Simulation summary

1. GaBi (gallium bismuthide) (space group P4/nmm): LDA (VWN) density of states N(E) averaged over approximately E<sub>F</sub> ± 0.2 eV 0.329 states/eV per atom, avg. Fermi velocity v<sub>F</sub> 6.367 10⁵ m/s
2. MgZr (space group R-3m), (11-20) facet, 6.1 Å thin film: GGA-PBEsol γ<sub>surf</sub> 1.5 J/m2
3. SnSi<sub>7</sub> (space group P-43m), P substitutional on Si (P<sub>Si</sub>) (next to 4 Si), site fraction 1/28: GGA-PBE substitution energy 0.4 eV
4. GeSe (germanium selenide), P substitutional on Se (P<sub>Se</sub>) in a sheet, site fraction 1/18: GGA-PBE calculated width of the largest electronic gap close to E<sub>F</sub> 0.872 eV, calculated energy gap between occupied and unoccupied states 0.000 eV
5. Lu<sub>4</sub>IrCuZn<sub>2</sub> (space group R-3m): GGA-PBEsol lowest optical phonon frequency at Γ (imaginary shown as negative) 69.37 cm^-1
6. InGaAlN<sub>3</sub> (space group P2<sub>1</sub>), (100) facet, 9.8 Å thin film: PBE0@PBE ionisation energy 6.7 eV
7. FeNiB<sub>2</sub> (space group Pmc2<sub>1</sub>): LDA (remark: doubtful) density of states N(E) averaged over approximately E<sub>F</sub> ± 0.2 eV 0.230 states/eV per atom
8. In<sub>2</sub>GaP<sub>2</sub>As (space group P3m1): GGA-PBEsol a-axis lattice constant 4.091 Å, lattice constant c 20.27 Å
9. SnGe2C3 (space group Imm2), (010) surface, 15.0 Å film, hydrogen-capped: GGA-PBEsol ionisation energy 4.2 eV
10. TaNbWSe<sub>2</sub>S<sub>4</sub> (space group Cm): LDA (remark: doubtful: the average over energy may be far from the value at the Fermi level itself, and can even change the other way) density of states N(E) averaged over approximately E<sub>F</sub> ± 0.4 eV 0.417 states/eV per atom
11. alpha-quartz silica (space group P3<sub>2</sub>21): HSE06@PBE calculated band gap E<sub>g</sub> 7.7 eV [observed: band gap 8.6 eV (XPS valence edge plus core-level electron energy loss onset)]
12. SnSb (tin antimonide), thin film exposing the (100) face, with a thickness of about 15 Å: WC vacuum work function 4.2 eV
13. α-nickel(II) sulfide, (10-10) facet, 8.8 Å thin film: GGA-PBEsol vacuum work function 5.4 eV
14. C54 titanium disilicide (space group Fddd), (001) facet, 4.3 Å thin film: GGA-PBEsol γ<sub>surf</sub> 2.1 J/m2
15. W<sub>3</sub>Mo<sub>2</sub> (space group C2/m), (100) facet, 19.2 Å thin film: revPBE (remark: doubtful: it includes the strain energy of another functional's geometry) γ<sub>surf</sub> 3.3 J/m2
16. Ga5P4As (space group Cm): WC hole eff. mass (directional harmonic avg.) 0.163 mₑ
17. CaMg2Sb2 (space group P-3m1), (0001) surface, 22.4 Å film: HSE06@PBE electron affinity (EA) 2.5 eV
18. Mg<sub>4</sub>CdS<sub>5</sub> (space group I-4m2), (100) facet, 8.1 Å thin film: PW91 ionisation energy 6.1 eV
19. SnGe<sub>2</sub>Si<sub>9</sub> (space group Cm): GGA-PBEsol (remark: doubtful) mean electronic dielectric constant ε<sub>∞</sub> 14.58, directionally averaged long-wavelength refractive index 3.818
20. ZrTiO<sub>4</sub> (zirconium titanate) (space group Pmc2<sub>1</sub>), P substitutional on O (P<sub>O</sub>) (next to 1 Ti and 2 Zr), site fraction 1/16: r²SCAN substitution energy 6.4 eV
21. Mg<sub>2</sub>ZnO<sub>3</sub> (space group C2/m): GGA-PBE calculated width of the largest electronic gap close to E<sub>F</sub> 2.845 eV, calculated energy gap between occupied and unoccupied states 2.845 eV
22. NiIrSi<sub>2</sub> (space group Pmn2<sub>1</sub>), (100) facet, 5.2 Å thin film: GGA-PBEsol vacuum work function 4.9 eV
23. SnSi4C3Ge2 (space group Cm), As substituting for Ge (site 2 of 2), 1 in 6: GGA-PBE density of states N(E) averaged over approximately E<sub>F</sub> ± 0.4 eV 0.189 states/eV per atom
24. CdHg<sub>3</sub>S<sub>4</sub> (space group P-43m): GGA-PBE (remark: doubtful) isotropic shear modulus μ (Hill approximation) 15.52 GPa, VRH-averaged elastic modulus E 43.11 GPa, v<sub>t</sub> (polycrystal) 1.522 km/s, Debye temperature Θ<sub>D</sub> from the average sound velocity 172.7 K